Simulation summary

When HfZrO$_{4}$ (Cmmm) is calculated with vdW-DF-cx, the ΔH$_{f}$ is -3.66 eV per atom. We ran GGA-PBEsol on HfZrNb$_{2}$O$_{8}$ (Pm) and found that its ΔH$_{f}$ is -3.04 eV per atom. When Cu$_{2}$GaAl$_{3}$ (Pmmm) is calculated with PBE+D3(BJ), the ΔH$_{f}$ is 0.03 eV per atom. We ran LDA on CdO4S (Cmcm) (remark: doubtful: it includes the strain energy of another functional's geometry) and found that its ΔH$_{f}$ is -1.67 eV per atom. As measured, CdO4S (Pmn21) has a formation enthalpy of -933.2 kJ/mol (powder, standard thermochemical table). We ran GGA-PBEsol on CrTiN2 (P63/mmc) and found that its ΔH$_{f}$ is -1.11 eV per atom. We ran PBE+D3(BJ) on In$_{2}$PSb (P3m1) (P3m1 order with 38% unlike pairs) (remark: doubtful: it includes the strain energy of another functional's geometry) and found that its ΔH$_{f}$ is -0.05 eV per atom. We ran PET-MAD-S 1.6 (machine-learned potential) on SbGaP$_{2}$ (P3m1) (remark: doubtful: it relaxed to a cell whose proportions differ from the given one's by over 8%) and found that its ΔH$_{f}$ is -0.04 eV per atom. We ran GGA-PBE on Sr2Ni2Al (Fdd2) and found that its ΔH$_{f}$ is -0.18 eV per atom. When HfZrCrN$_{3}$ (P3m1) is calculated with r2SCAN+rVV10 (remark: doubtful: it includes the strain energy of another functional's geometry), the ΔH$_{f}$ is -1.65 eV per atom. When HfTiN$_{2}$F$_{2}$ (P$\bar{4}$m2) is calculated with TPSS, the ΔH$_{f}$ is -2.10 eV per atom. When ZrTiN$_{2}$ (R$\bar{3}$m) is calculated with PET-OMat-S (machine-learned potential), the ΔH$_{f}$ is -1.75 eV per atom. We ran LDA on LiPbSn (P6$_{3}$/mmc) and found that its ΔH$_{f}$ is -0.15 eV per atom. When Zr$_{2}$S$_{3}$Te (P3m1) is calculated with PBE+D3(BJ), the ΔH$_{f}$ is -1.48 eV per atom. When IrNiSi (F$\bar{4}$3m) is calculated with PET-OMat-S (machine-learned potential), the ΔH$_{f}$ is 0.03 eV per atom. We ran r²SCAN on Ca$_{3}$PbSe$_{4}$ (Pmmm) and found that its ΔH$_{f}$ is -1.90 eV per atom. We ran PET-OMat-S (machine-learned potential) on CuNi (P$\bar{6}$m2) and found that its ΔH$_{f}$ is 0.03 eV per atom.